TaSiAs [P4/nmm, #129] / DFT-r2SCAN / a-axis length: 3.504 angstrom / length of lattice vector c: 7.871 angstrom [experiment: a = 3.499, c = 7.857 Å (diffraction)]
In4AsN3 [P-43m, #215] / GFN1-xTB (tight binding) / Voigt–Reuss–Hill shear modulus: 15.76 GPa / modulus of elasticity (Hill average): 43.97 GPa / C11: 92.64 GPa / C12: 58.22 GPa / C44: 14.86 GPa / Poisson's ratio νH in the Hill approximation: 0.395